DFT results

| Formula | Space group | System | Theory | Remark | Result | observed |
|---|---|---|---|---|---|---|
| MoNbS4 | P-6m2 | - | r²SCAN | - | DOS within ~0.2 eV of EF 0.450 states/eV per atom | - |
| monoclinic SiSeI2 | C2/m | - | LDA | - | DOS within ~0.2 eV of EF 0.427 states/eV per atom | - |
| orthorhombic NbTa2CN2 | Amm2 | - | LDA | - | heat of formation -1.16 eV/atom | - |
| trigonal lanthanum silver oxysulfide | P3m1 | - | SevenNet-l3i5+D3(BJ) (machine-learned potential) | - | mean atomic volume 21.6 Å³ per atom | LaAgOS (P4/nmm): volume = 18.53 Å³/atom (diffraction) |
| WNbS4 | - | 2D form | PBE | - | WF 5.91 eV | - |
| Zr2SiGe | Pmmm | - | PET-OMAD-S (machine-learned potential) | - | mean atomic volume 18.1 Å³ per atom | - |
| cubic bismuth phosphide | F-43m | - | PBE | - | calculated electronic band gap 0.00 eV | - |
| Fe2Co2N | P4/mmm | - | r²SCAN | - | total magnetic moment per atom 1.77 Bohr magnetons per atom | - |
| Ag5PS4Cl2 | Amm2 | +1.6% biaxial strain in the (010) plane | LDA | - | calculated electronic band gap 1.44 eV | unstrained Ag5PS4Cl2 (Amm2): optical gap = 2.71 eV (at room temperature, by diffuse reflectance) |
| hexagonal GaTlSeTe | P-6m2 | - | LDA | - | heat of formation -0.24 eV/atom | - |
| rhombohedral Ga7P5As2 | R3m | ε_biax = -1.5% in the (10-10) plane | GFN1-xTB (tight binding) | - | strain energy 4.166 meV/atom; mean in-plane stress σ∥ (positive = tensile) -1.980 GPa | - |
| tetragonal Al3Co | P4/mmm | - | MACE-MPA-0 (machine-learned potential) | - | lowest Γ-point phonon frequency excluding acoustic modes (imaginary reported as negative) 104.1 1/cm | - |
| Sn5Si7 | P3m1 | +1.6% biaxial strain in the (10-10) plane | GFN1-xTB (tight binding) | - | strain energy 4.039 meV/atom; mean in-plane stress σ∥ (positive = tensile) 1.531 GPa | - |
| orthorhombic TiSnSrBaO6 | Pmm2 | - | SevenNet-l3i5 (machine-learned potential) | - | lowest Γ-point phonon frequency excluding acoustic modes (imaginary reported as negative) 72.24 1/cm | - |
| calcite-type cadmium carbonate | - | ε_biax = +4.5% in the (0001) plane | PBEsol | - | mean atomic volume 11.7 Å³ per atom | unstrained CdCO3 (R-3c): volume = 11.39 Å³/atom (diffraction) |
| rhombohedral Nb2Zr2HfN5 | R3m | -1% [0001] uniaxial strain | r²SCAN | - | lattice constant a 3.198 Å; unit cell dimension c 38.56 Å; density 8.999 g/cm^3; mean distance to the closest neighbouring atom 2.235 Å; shortest bond length from Zr to its first coordination sphere 2.246 Å; longest Zr–neighbour distance in the first coordination sphere 2.309 Å | - |
| rhombohedral Zr3HfO8 | R-3m | - | MACE-MPA-0 (machine-learned potential) | - | compression modulus 235 GPa | - |
| trigonal NbTaC | P3m1 | - | optB88-vdW | - | calculated electronic band gap 0.00 eV | - |
| monoclinic Li5SbO5 | C2/m | - | HSE06@PBE | - | calculated electronic band gap 4.58 eV | - |
| monoclinic ZnCdMg2O4 | Pm | ε_biax = +0.8% in the (001) plane | MACE-MPA-0 (machine-learned potential) | - | strain energy 0.750 meV/atom; mean in-plane stress σ∥ (positive = tensile) 1.125 GPa | - |
| antifluorite potassium hexabromorhenate | - | ε_biax = +1.2% in the (001) plane | CHGNet 0.3.0 (machine-learned potential) | not the ground state | mean atomic volume 33.3 Å³ per atom | unstrained K2ReBr6 (Fm-3m): volume = 31.65 Å³/atom (diffraction) |
| orthorhombic PbGe2SiO8 | Cmm2 | - | PBEsol | - | calculated electronic band gap 0.76 eV | - |
| monoclinic WGeSi | Cm | - | PET-OMat-S (machine-learned potential) | without LO-TO splitting | highest phonon wavenumber at q = 0 (without LO–TO splitting) 394 1/cm | - |
| monoclinic AlScSi2O7 | C2 | - | PBEsol | - | harmonic mean of the directional hole effective masses 2.517 mₑ | - |